How well do first-principles methods describe C14H14CuN4O8 (P-1)?

Volume
- experiment: 9.10 Å³/atom (130 K, diffraction)
- calculated, r2SCAN+rVV10: 8.75 Å³/atom